Calculated properties

We ran r²SCAN+D3(BJ) on the (010) face of orthorhombic BiSeI in Pnma (8.5 Å thick film) and found that its electron affinity is 3.92 eV. Experimentally, BiSeI (Pnma) has an electron affinity of 4.1 eV (film, UPS ionisation energy minus the measured optical gap).

We ran DFT-PBEsol on the (010) face of monoclinic MgMnBi2S4Cl2 in C2/m (5.7 Å thick film) (remark: not the ground state) and found that its electron affinity is 4.33 eV.

When the (010) surface of Co2P2O7 in P21/c (9.7 Å film) is calculated with DFT (r2SCAN) (remark: not the ground state), the electron affinity is 4.65 eV.

We ran rVV10 on a sheet of monoclinic InClBr2 in C2 (thickness of 2 layers) and found that its electron affinity is 4.89 eV.